{"formula": "L12 CrPd3", "case": "ε_biax = -0.8% in the (001) plane", "xc": "r2SCAN+rVV10", "magnetic moment per atom [Bohr magnetons per atom]": 0.00}
{"formula": "MnCu4Hg5", "sg": "P4/mmm", "case": "-1.2% biaxial strain in the (001) plane", "xc": "PBEsol", "magnetic moment per atom [Bohr magnetons per atom]": 0.37}
{"formula": "YFe2Ge2", "sg": "I4/mmm", "case": "+2.25% biaxial strain in the (001) plane, other dimensions held", "xc": "PBEsol", "remark": "doubtful", "magnetic moment per atom [Bohr magnetons per atom]": 0.14}
{"formula": "orthorhombic PtNi7", "sg": "Cmmm", "case": "ε_biax = +0.8% in the (001) plane", "xc": "PBEsol", "magnetic moment per atom [Bohr magnetons per atom]": 0.61}
{"formula": "cubic Pt7Ni", "sg": "Fm-3m", "case": "-2% strain applied along the [111] axis", "xc": "r2SCAN", "magnetic moment per atom [Bohr magnetons per atom]": 0.39}
{"formula": "tetragonal ZrScTi2V2Ru2", "sg": "P-4m2", "xc": "PBEsol", "magnetic moment per atom [Bohr magnetons per atom]": 0.00}
{"formula": "hexagonal H4FeNBr3", "sg": "P6_3", "xc": "LAK", "magnetic moment per atom [Bohr magnetons per atom]": 0.44}
{"formula": "Sc2CrAuC", "sg": "Cmmm", "case": "spins parallel", "xc": "r2SCAN", "magnetic moment per atom [Bohr magnetons per atom]": 0.50}
{"formula": "hexagonal CoNi5", "sg": "P-62m", "xc": "PBEsol+SOC", "magnetic moment per atom [Bohr magnetons per atom]": 0.82}
{"formula": "ilmenite NiTiO3", "sg": "R-3", "case": "+2% uniaxial strain along [0001]", "xc": "PBEsol+U", "magnetic moment per atom [Bohr magnetons per atom]": 0.40, "experiment": "unstrained NiTiO3 (R-3): saturation moment per atom = 0.446 μB (in a saturating field, 1.5 K, pulsed-field magnetisation)"}
{"formula": "cubic VS2 (vanadium(IV) sulfide)", "sg": "Fd-3m", "xc": "MS-PBEl", "magnetic moment per atom [Bohr magnetons per atom]": 0.33}
{"formula": "orthorhombic Y2FeC", "sg": "Immm", "xc": "PBEsol+SOC", "magnetic moment per atom [Bohr magnetons per atom]": 0.20}
{"formula": "orthorhombic Fe2PtPd3Rh2", "sg": "Pmmm", "xc": "PBEsol", "magnetic moment per atom [Bohr magnetons per atom]": 1.08}
{"formula": "tetragonal Ca2MnO4 (dicalcium manganate)", "sg": "I4/mmm", "case": "in the unit cell of Ca2TaO4", "xc": "r2SCAN", "magnetic moment per atom [Bohr magnetons per atom]": 0.44}
{"formula": "cubic MnS2 (manganese disulphide)", "sg": "Fd-3m", "xc": "LDA (VWN)", "magnetic moment per atom [Bohr magnetons per atom]": 0.95}
{"formula": "monoclinic LiY2RuO6", "sg": "C2/m", "case": "under 10 GPa", "xc": "HSE06", "magnetic moment per atom [Bohr magnetons per atom]": 0.30}
{"formula": "MnFe5CoGe", "sg": "P2/m", "case": "+3% biaxial strain in the (100) plane", "xc": "HSE06", "magnetic moment per atom [Bohr magnetons per atom]": 2.53}
{"formula": "NbRhCo4", "sg": "F-43m", "case": "spins up-up-down-down", "xc": "r2SCAN", "magnetic moment per atom [Bohr magnetons per atom]": 0.00}
{"formula": "tetragonal Sc4NiIn3", "sg": "P4/mmm", "case": "magnetic moments reversed on every other (100) plane", "xc": "PBEsol", "magnetic moment per atom [Bohr magnetons per atom]": 0.00}
{"formula": "cubic TaFeCo4", "sg": "F-43m", "case": "in the unit cell of HfFeCo4", "xc": "PBEsol", "magnetic moment per atom [Bohr magnetons per atom]": 1.13}
{"formula": "rhombohedral ScCr2AlO6", "sg": "R3", "xc": "LDA+U", "magnetic moment per atom [Bohr magnetons per atom]": 0.60}
{"formula": "rhombohedral Hf2VS6", "sg": "R-3", "case": "ε_biax = +3% in the (0001) plane", "xc": "HSE06+D3(BJ)", "remark": "doubtful: the run may have ended in a false, metastable or unconverged electronic or spin state", "magnetic moment per atom [Bohr magnetons per atom]": 0.13}
{"formula": "tetragonal PdPt4Ni3", "sg": "I4/mmm", "xc": "BEEF-vdW", "magnetic moment per atom [Bohr magnetons per atom]": 0.52}
{"formula": "tetragonal U2RuGa8", "sg": "P4/mmm", "case": "+0.8% strain applied along the [001] axis", "xc": "HSE06", "remark": "not the ground state; doubtful", "magnetic moment per atom [Bohr magnetons per atom]": 0.49}